Formula; Symmetry; System; measured; Method; Remark; Net moment [μB/atom]
HfTi2CrC4; #12; -; -; hybrid DFT (HSE06); -; 0.25
Hf4Ta4Mn7Ru; P-43m; -; -; DFT (r2SCAN); -; 0.09
InMnVF6; P312; (11-20) surface, 11.0 Å film; -; hybrid DFT (HSE06); -; 0.78
CrPd8; I4/mmm; -; -; AM05; -; 0.27
Ir2Co8NiPt; #5; -; -; BEEF-vdW; -; 1.26
Y4Ru3Ni; -; (100) film, about 7 Å thick ({110} on the underlying cubic axes), with Co for the outermost Ni; -; DFT (r2SCAN); -; 0.31
Mn3Zn2Ga2; C2/m; (100) surface, 9.0 Å film; -; DFT-PBEsol; -; 1.15
IrCo4Ni3; #156; -; -; DFT-PBEsol; -; 1.07
Mn2Fe3Pd3Ni2(110) surface; #99; 3.8-Å-thick slab; -; HSEsol; not the ground state; 2.16
FeAu4; #139; -; FeAu4 (alloy, Fm-3m): saturation moment per atom = 0.52 μB (saturation magnetisation at 5 K); DFT-PBEsol; -; 0.60
RuCoNi2; R-3m; -; -; DFT-PBEsol; -; 0.64
Mn2FeCo(100) surface; #139; 5.2-Å-thick slab; -; hybrid DFT (HSE06); -; 3.20
GdGa2(11-20) surface; #191; 6.3-Å-thick slab; -; DFT-PBEsol; -; 2.41
strontium iron niobate(010) surface; #14; 8.3-Å-thick slab; -; DFT (r2SCAN); not the ground state; 0.50
RuCo4Ni2; #107; -; -; BEEF-vdW; -; 1.02
Hf2VSnS8; #10; atomically thin sheet, 1-layer slab; -; rVV10; -; 0.08
RuCo2Ni3Al6; #25; -; -; vdW-DF2; -; 0.07
Hf5Mn4Ru(110) surface; #123; 8.9-Å-thick slab; -; DFT-PBEsol; -; 0.61
Np2Rh2In(100) surface; #127; 3.7-Å-thick slab; -; HISS; -; 1.71
B1 chromium nitride(001) surface; -; 18.2-Å-thick slab; -; DFT (LDA); not the ground state; 1.11
UCoP2; P4/nmm; (100) surface, 5.5 Å film; -; DFT-PBEsol; -; 0.48
TiV7O16; P1; -; -; DFT-PBEsol; -; 0.29
Ni5Al(10-10) surface; #189; 3.7-Å-thick slab; -; r2SCAN+rVV10; -; 0.52
double hexagonal close-packed iron monohydride(11-20) surface; -; 3.9-Å-thick slab; -; DFT (r2SCAN); -; 1.34